DFT (r2SCAN) predicts that a (001)-oriented surface of CaScO2Cl (space group C2/m) has an ionization potential of 6.76 eV. DFT (r2SCAN) predicts that Fe2CuGe2 (space group Pmma) has a bulk modulus of 119 GPa. r²SCANh predicts that Sr3WO6 (space group P2_1/c) (ISPIN = 1) has a volume of 14.2 Å³/atom. the study of doping limits (r²SCAN+rVV10, against HSE06's band edges) predicts that zincblende MgSe has a n-type doping limit below the conduction-band bottom of -0.70 eV and a p-type doping limit above the valence-band top of 0.41 eV. hybrid DFT (HSE06) gives SmBiS3 (space group Pnma) (remark: 4f levels left out) a calculated band gap of 2.29 eV. DFT (r2SCAN) gives a (113)-oriented surface of ScNi12Sn3 (space group P4/mmm) a surface energy of 1.73 J/m2. RPBE predicts that La2NiRh2 (space group Cmce) (remark: −0.22 eV on another face) has an adsorption energy of N by RPBE of -0.54 eV. DFT (r2SCAN) gives the (001) surface of Rb2Nb3F9 (space group C2/m) a surface energy of 0.10 J/m2. DD-RSH-CAM with spin-orbit coupling predicts that AsSe2 (space group C2) has a calculated band gap of 1.79 eV. PBE0 predicts that orthorhombic La2CoO4 has a volume of 13.8 Å³/atom. Measurements on it find a volume of 13.50 Å³/atom (diffraction). PBE0 predicts that Ag7ZnAu8F32 (space group I422) has a volume of 15.2 Å³/atom. r²SCAN+rVV10 predicts that Ag2BeSnTe4 (space group I-4) has a density of 5.95 g/cm³, an energy above competing phases of 23 meV/atom and a cohesive energy of 3.18 eV/atom.